Simulation summary

Measurements on NiSc (Pm-3m) find a volume of 15.94 Å³/atom (diffraction).
Task: estimate the r²SCAN result for NiSc (Pm-3m).
Answer: V/N 15.6 A^3/atom

In the lab, HgF2 (Fm-3m) shows a volume of 14.17 Å³/atom (diffraction).
Q: What does optB86b-vdW give for fluorite-type HgF2?
A: The V/N is 14.5 A^3/atom.

Task: estimate the PBE0 result for Rh2GdSi2 (I4/mmm).
Answer: V/N 16.3 A^3/atom

Experiment gives InKS2 (C2/c) a volume of 27.91 Å³/atom (diffraction).
Q: What does r2SCAN0 give for InKS2 (C2/c)?
A: The V/N is 28.1 A^3/atom.